Relaxed structures from a DFT study of GaSb (F-43m) with Bi on 3.12% of the Sb sites (5.5×10²⁰ cm⁻³); periodic array of neutral dopants, at the undoped r2SCAN+rVV10 lattice

They can include metastable forms, forms that only their symmetry keeps from distorting, and reference structures, such as a clean host or a free molecule. Many lattices were held, and may come from another functional.

A doped cell (1 Bi, 32 Ga and 31 Sb atoms), relaxed in r2SCAN on the undoped crystal's lattice:
64
Lattice="12.2093 0 0 0 12.2093 0 0 0 12.2093" pbc="T T T"
Ga 6.11 0 0.002
Ga 12.183 0.028 0.034
Ga 3.055 3.053 0.001
Ga 9.157 3.053 0.002
Ga 0.002 6.101 0.001
Ga 6.115 6.095 0.003
Ga 3.096 9.115 0.041
Ga 9.158 9.156 0.001
Sb 1.53 1.535 1.539
Sb 7.633 1.526 1.53
Sb 4.581 4.577 1.529
Sb 10.684 4.577 1.53
Sb 1.528 7.616 1.541
Sb 7.632 7.629 1.527
Sb 4.595 10.683 1.54
Sb 10.676 10.679 1.538
Ga 3.055 -0.001 3.056
Ga 9.155 -0.001 3.059
Ga 0.001 3.056 3.059
Ga 6.108 3.052 3.053
Ga 3.056 6.096 3.062
Ga 9.158 6.104 3.052
Ga 0.002 9.155 3.056
Ga 6.115 9.154 3.061
Sb 4.583 1.527 4.579
Sb 10.683 1.525 4.58
Sb 1.529 4.574 4.581
Sb 7.633 4.578 4.579
Sb 4.583 7.629 4.581
Sb 10.684 7.626 4.579
Sb 1.528 10.683 4.579
Sb 7.635 10.681 4.582
Ga 0.003 0 6.104
Ga 6.113 0 6.1
Ga 3.055 3.052 6.104
Ga 9.158 3.052 6.105
Ga 0.002 6.098 6.1
Ga 6.108 6.103 6.105
Ga 3.054 9.156 6.103
Ga 9.157 9.154 6.103
Sb 1.529 1.53 7.627
Sb 7.634 1.526 7.63
Sb 4.584 4.576 7.631
Sb 10.684 4.577 7.63
Sb 1.529 7.618 7.621
Sb 7.634 7.627 7.632
Sb 4.592 10.68 7.621
Sb 10.677 10.684 7.624
Ga 3.091 0.027 9.129
Ga 12.178 9.121 9.124
Ga 9.157 0 9.158
Ga 0.002 3.053 9.157
Ga 6.114 3.056 9.158
Ga 3.055 6.101 9.157
Ga 9.155 6.097 9.158
Ga 6.109 9.155 9.157
Sb 4.593 1.537 10.686
Sb 10.678 1.533 10.682
Sb 1.528 4.578 10.684
Sb 7.635 4.575 10.685
Sb 4.595 7.615 10.684
Sb 10.675 7.619 10.686
Bi 1.534 10.673 10.689
Sb 7.632 10.681 10.684
